DFT results

Crystal & Space group & Case & observed & Method & Remark & Result \\
\hline
PtNb2S6 & C2/m & at 4.5 GPa & - & rev-vdW-DF2 & - & density of states within about 0.2 eV of the Fermi level 0.162 states/eV per atom \\
Sc2Hf2Pd9Pt3 & Fmm2 & - & - & DFT-r2SCAN & - & density of states within about 0.4 eV of the Fermi level 0.456 states/eV per atom; energy relative to the I4/mmm order 3.628 meV/atom \\
corundum-type V2O3 & R-3c & +1% biaxial strain in the (11-20) plane & - & r2SCAN+rVV10 & - & reflectance at 589 nm 13.09 %; refractive index at 589 nm 1.755; extinction coefficient at 589 nm 0.698; refractive index at 193 nm 2.667; extinction coefficient at 193 nm 1.092 \\
COS & R3m & at 1 GPa & COS (R3m): highest zone-centre phonon = 2004 cm⁻¹ (film, 65 K, infrared transmission at normal incidence) & PET-OMat-S+D3(BJ) (machine-learned potential) & without LO-TO splitting & highest zone-center phonon frequency 2029 cm-1 \\
high-pressure clinoenstatite (MgSiO3) & C2/c & +3.6% shear strain between [001] and [010] & unstrained MgSiO3 (enstatite, Pbca): band gap = 8.8 eV (300 K, normal-incidence specular reflectance) & DFT-HSE06 & - & theoretical smallest direct gap 6.793 eV; energy relative to the unstrained cell 3.926 meV/atom; shear stress 3.452 GPa \\
Y3CoTe & P2_1/m & +3% shear strain between [010] and [100] & - & MACE-MPA-0 (machine-learned potential) & - & energy relative to the unstrained cell 2.298 meV/atom; shear stress 0.940 GPa \\
AlTaO4 & Cmc2_1 & - & - & DFT-PBEsol & - & formation energy -2.79 eV/atom \\
CsNa2AsSe4 & I-42m & - & - & PET-MAD-S 1.6+D3(BJ) (machine-learned potential) & - & shear modulus (Hill average) 7.88 GPa; Young's modulus (Hill average) 21.08 GPa; elastic constant C11 43.50 GPa; elastic constant C12 20.54 GPa; elastic constant C13 12.36 GPa; elastic constant C33 27.10 GPa \\
Al7PAs6 & R3m & - & - & DFT (LDA) & - & theoretical band gap 1.30 eV \\
MgZn7Te8 & I-42m & - & - & DFT-HSE06 & - & theoretical band gap 2.30 eV \\
YPdGa & P-62m & -2.4% biaxial strain in the (0001) plane, other dimensions held & - & r2SCAN-L & doubtful & density of states within about 0.2 eV of the Fermi level 0.666 states/eV per atom; energy relative to the unstrained cell 18.09 meV/atom \\
YAgO3 & R-3c & - & - & WC & - & density of states within about 0.2 eV of the Fermi level 0.198 states/eV per atom \\
Fe7Pt2Co5 & P4/mmm & at 12 GPa & - & MS-B86bl & - & density of states within about 0.4 eV of the Fermi level 0.612 states/eV per atom; spin polarisation near the Fermi level -50.39 %; largest spin moment on one atom 2.904 μB \\
ZrMnPt2 & I-4m2 & spins up-up-down & - & DFT (LDA) & - & net magnetic moment 0.28 μB/atom \\
Sr3PbSn2O9 & P-3m1 & - & - & MS-PBEl & - & formation energy -1.95 eV/atom \\
Nb3B2 & P4/mbm & - & - & DFT-r2SCAN & - & volume 12.7 Å³/atom \\